{"compound": "cubic scandium nitride", "experiment": "volume 11.46 Å³/atom (diffraction)", "method": "LAK", "V/N [Å³/atom]": 11.7}
{"compound": "gold(I) iodide", "system": "two-dimensional crystal", "method": "PBE0@PBE", "conduction band minimum below the vacuum level [eV]": 2.26}
{"compound": "Sn₄Ge₇Si", "space_group": "P3m1, #156", "system": "biaxial ε_∥ = +1.6%, (0001) plane", "method": "DFT (LDA)", "DOS within ~0.4 eV of E_F [states/eV per atom]": 0.141, "mean biaxial stress (tension positive) [GPa]": 2.025}
{"compound": "face-centered cubic gold", "experiment": "bulk modulus 166 GPa (298 K)", "method": "DFT (LDA)", "bulk modulus [GPa]": 194}
{"compound": "CrNb₂Zr₂C₅", "space_group": "R-3m, #166", "method": "PET-OMat-S (machine-learned potential)", "ΔE_f [eV atom⁻¹]": -0.52}
{"compound": "Bi₃SbSe₆", "space_group": "R3m, #160", "method": "HSEsol", "theoretical band gap E_g [eV]": 0.35}
{"compound": "Ti₂ZrGeO₈", "space_group": "P-1, #2", "method": "r2SCAN+rVV10", "remark": "doubtful: it includes the strain energy of another functional's geometry", "ΔE_f [eV atom⁻¹]": -3.07}
{"compound": "ordered Cd₀.₈Hg₀.₂S", "space_group": "P3m1, #156", "system": "under uniaxial strain of -0.8% in the [0001] direction", "method": "PET-OMAD-S (machine-learned potential)", "strain energy [meV/atom]": 0.290, "applied uniaxial stress (σ > 0 for tension) [GPa]": -0.488}
{"compound": "PbSb2O6-type SrSb2O6", "space_group": "P-31m", "system": "-2.4% biaxial strain in the (0001) plane", "experiment": "unstrained SrSb2O6 (P-31m): a = 5.272, c = 5.366 Å", "method": "DFT-PBE", "lattice parameter a [Å]": 5.225, "lattice constant c [Å]": 5.588, "density [g/cm3]": 5.368, "average nearest-neighbor distance [Å]": 2.066, "shortest Sb–neighbor distance in the first coordination shell [Å]": 2.005, "maximum distance from Sb to its first-shell neighbors [Å]": 2.005}
{"compound": "ordered PtGe₀.₂₅Si₀.₇₅", "space_group": "Cmc2₁, #36", "system": "biaxial ε_∥ = -0.5%, (001) plane", "method": "DFT-PBE", "DOS within ~0.4 eV of E_F [states/eV per atom]": 0.261, "strain energy [meV/atom]": 0.626, "mean biaxial stress (tension positive) [GPa]": -1.243}
{"compound": "rutile titanium dioxide", "experiment": "highest zone-centre phonon 826 cm⁻¹ (rutile, B2g, highest Raman-active mode)", "method": "DFT (r2SCAN)", "remark": "without LO-TO splitting", "highest phonon wavenumber at q = 0 (without LO–TO splitting) [1/cm]": 811}
{"compound": "GaBSb₂", "space_group": "R3m, #160", "system": "under 3 GPa", "method": "DFT-PBEsol", "theoretical band gap E_g [eV]": 0.00}
{"compound": "In2Ga2SSe3", "system": "sheet", "method": "PW91", "remark": "doubtful", "conduction band minimum below the vacuum level [eV]": 4.53}
{"compound": "ordered Mg₀.₈Zn₀.₂O", "space_group": "R-3m, #166", "method": "SevenNet-l3i5+D3(BJ) (machine-learned potential)", "V/N [Å³/atom]": 9.4}
{"compound": "BiSb3Te6", "system": "sheet", "method": "DFT-PBEsol", "conduction band minimum below the vacuum level [eV]": 4.52}
{"compound": "rutile magnesium fluoride", "system": "-4.5% strain along [100], no Poisson relaxation", "experiment": "unstrained MgF2 (P42/mnm): band gap 12.0 eV", "method": "DFT-PBEsol", "theoretical band gap E_g [eV]": 7.22}
{"compound": "Fe₂Sr₂GeO₇", "space_group": "P2₁, #4", "method": "PBE+U", "ΔE_f [eV atom⁻¹]": -2.42}
{"compound": "Sc₂GeSb₂Se₇", "space_group": "P-3m1, #164", "method": "rev-vdW-DF2", "hole effective mass m_h* harmonically averaged over directions [m_0]": 0.652}
{"compound": "ordered W₀.₅Mo₀.₅", "space_group": "Cmme, #67", "method": "DFT-PBEsol", "lattice parameter a [Å]": 3.138, "b lattice parameter [Å]": 4.443, "lattice constant c [Å]": 8.890, "density [g/cm3]": 15.00, "average nearest-neighbor distance [Å]": 2.713, "shortest W–neighbor distance in the first coordination shell [Å]": 2.720}
{"compound": "tetragonal perovskite VPbO₃", "system": "magnetic ordering: ferromagnetic", "method": "SCAN", "remark": "doubtful: it includes the strain energy of another functional's geometry", "ΔE_f [eV atom⁻¹]": -2.17}
{"compound": "FeCd₂AgTe₄", "space_group": "Cm, #8", "system": "biaxial ε_∥ = +1%, (001) plane", "method": "DFT-PBE", "lattice parameter a [Å]": 15.21, "b lattice parameter [Å]": 4.562, "lattice constant c [Å]": 7.772, "density [g/cm3]": 5.623, "average nearest-neighbor distance [Å]": 2.709, "shortest Te–neighbor distance in the first coordination shell [Å]": 2.574}
{"compound": "B4 magnesium selenide", "method": "r2SCAN+D3(BJ)", "relative energy vs. the sphalerite-type polymorph [meV/atom]": -5.10}
{"compound": "ordered Cd₀.₂Zn₀.₈S", "space_group": "R3m, #160", "method": "Stillinger-Weber (force field)", "remark": "without LO-TO splitting", "highest phonon wavenumber at q = 0 (without LO–TO splitting) [1/cm]": 463}
{"compound": "α-bismuth niobate", "experiment": "optical gap 3.08 eV (at an unstated temperature, by diffuse reflectance, on a polycrystal)", "method": "DFT-PBEsol", "theoretical band gap E_g [eV]": 2.97}